Ti (Im-3m)
functional: RPBE
volume: 17.7 Å³ per atom
expt.: volume 17.68 Å³/atom (298 K, diffraction)

ordered Mg0.5Cd0.5S (R-3m, rhombohedral), -0.75% (0001) biaxial strain
functional: DFT (LDA)
volume: 18.2 Å³ per atom

TaWMo2 (Cmm2)
functional: DFT-PBEsol
volume: 15.9 Å³ per atom

Al3BN4 (Pm, monoclinic), external pressure of 4 GPa
functional: DFT-PBE
volume: 9.3 Å³ per atom

Cl3Cs2I3Tl2 (R3m, rhombohedral), +0.5% (0001) biaxial strain
functional: DFT-PBEsol
volume: 40.0 Å³ per atom

NiSe2 (Pa-3, cubic), -3% (111) biaxial strain
functional: DFT-PBEsol
volume: 16.0 Å³ per atom
expt.: unstrained NiSe2 (Pa-3): volume 17.67 Å³/atom (diffraction)

O6Pb2SnTi (P4mm, tetragonal)
functional: DFT-PBE
volume: 13.8 Å³ per atom

ordered Mg0.5Zn0.5O (R-3m, rhombohedral), under uniaxial strain of -2% in the [0001] direction
functional: AM05
volume: 9.5 Å³ per atom

AgLi5O2S (P4/mmm, tetragonal), under uniaxial strain of -0.75% in the [100] direction
functional: MACE-MPA-0 (machine-learned potential)
volume: 13.9 Å³ per atom

Cl6K2Ta (Fm-3m, cubic), under uniaxial strain of +3% in the [110] direction
functional: PET-MAD-S 1.6 (machine-learned potential)
volume: 27.3 Å³ per atom
expt.: unstrained Cl6K2Ta (Fm-3m): volume 27.72 Å³/atom (293 K, diffraction)

tetragonal O3W (P4/nmm, tetragonal)
functional: BLYP
volume: 14.8 Å³ per atom
expt.: volume 13.83 Å³/atom (diffraction)

fluorite-type F2Hg
functional: PBE+D3(BJ)
volume: 14.7 Å³ per atom
expt.: volume 14.17 Å³/atom (diffraction)

ordered EuGa0.5Al1.5 (R-3m, rhombohedral), -2.25% (0001) biaxial strain
functional: MACE-MPA-0 (machine-learned potential)
volume: 21.0 Å³ per atom

MoRu11 (R32, rhombohedral), under uniaxial strain of -1% in the [1-100] direction
functional: DFT-PBE
volume: 13.8 Å³ per atom

ordered Ta0.2Nb0.8N (P-6m2, hexagonal), +1.2% (11-20) biaxial strain
functional: MACE-MPA-0 (machine-learned potential)
volume: 11.1 Å³ per atom

Br3Cs2F3In2 (R3m, rhombohedral), +1.2% (0001) biaxial strain
functional: DFT (LDA)
volume: 26.3 Å³ per atom

ordered HgS0.5Se0.5 (P3m1, trigonal)
functional: Stillinger-Weber (force field)
volume: 26.6 Å³ per atom

rock-salt HRb (Fm-3m, cubic)
functional: vdW-DF-cx
volume: 27.0 Å³ per atom
expt.: volume 27.50 Å³/atom (diffraction)

As2Ga4PSb (Pm, monoclinic)
functional: PBE+D3
volume: 24.1 Å³ per atom

Ge4S2SeTe (Pm, monoclinic)
functional: r2SCAN+rVV10
volume: 23.7 Å³ per atom

Hf2O8SiSn (I-4m2, tetragonal), under uniaxial strain of +1.2% in the [110] direction
functional: DFT-PBE
volume: 12.3 Å³ per atom

ordered W0.5Mo0.5Te2 (P-6m2, hexagonal), under uniaxial strain of +0.8% in the [1-100] direction
functional: rVV10
volume: 26.7 Å³ per atom

AlGa2P3 (I-4m2, tetragonal)
functional: DFT-PBEsol
volume: 20.2 Å³ per atom

BiCuTe2 (R3m, rhombohedral)
functional: AM05
volume: 32.8 Å³ per atom